Mg(H2SO4)2(HSO4)2 (P21/c): theory against experiment

Volume
- experiment: 11.04 Å³/atom (diffraction)
- calculated, r2SCAN+rVV10: 10.59 Å³/atom